DFT results

ZnBa₃S₄ [R3̄c] | HSE06 | calculated band gap 2.96 eV
L12 Ir₃Ti, P = 8 GPa | MS-B86bl | calculated band gap 0.00 eV
2H-niobium(IV) selenide, uniaxial strain ∥ [11̄00]: +3% | HISS | calculated band gap 0.00 eV [experimental value: unstrained NbSe2 (2H, P63/mmc): band gap = 0 eV (a metal, no gap)]
Ru2MoAl7Co [Cm] | HISS | calculated band gap 0.00 eV
ordered In₂.₅Ga₀.₅Te₄ [I4̄], P = 2 GPa | r2SCAN | calculated band gap 0.00 eV
ordered In₀.₂₅Al₀.₇₅P₀.₇₅Sb₀.₂₅ [Pmm2], uniaxial strain ∥ [001]: +1% | rev-vdW-DF2 | calculated band gap 0.89 eV
Sc₃AgAs₂Te₂ [P4̄m2], in the AgIn₃As₂Te₂ lattice | LDA | calculated band gap 0.56 eV
uranium disilicide [I4₁/amd] | HSE06 | calculated band gap 0.00 eV
Au₄TeO₅ [I4mm] | r²SCAN-L | calculated band gap 0.00 eV
Hg₂Mg₂Sr [I4/mmm], +2.4% (100) biaxial strain, out-of-plane dimension fixed | HISS | calculated band gap 0.00 eV
IrRu [P3̄m1], biaxial ε_∥ = -2%, (0001) plane | r2SCAN | calculated band gap 0.00 eV
AgNbWO6 [P-421m] | MS2 (remark: doubtful: the result may owe much to the strain of another method's geometry) | calculated band gap 2.54 eV
ordered Sc₀.₃₇₅Ga₀.₁₂₅Al₀.₅N [Cm], biaxial ε_∥ = -1%, (010) plane | GW (G₀W₀@r²SCAN) | calculated band gap 4.52 eV
TiMn2Ga5 [I4/mmm] | r2SCAN | calculated band gap 0.00 eV
ordered In₀.₇₅Ga₀.₂₅P [Amm2] | GLLB-SC | calculated band gap 1.30 eV [experimental value: In0.75Ga0.25P (P63mc): band gap = 1.6 eV (nanostructure, 10 K, photoluminescence assigned to band-to-band emission)]
Ga₄MoVZr [I4̄m2] | PBEsol | calculated band gap 0.00 eV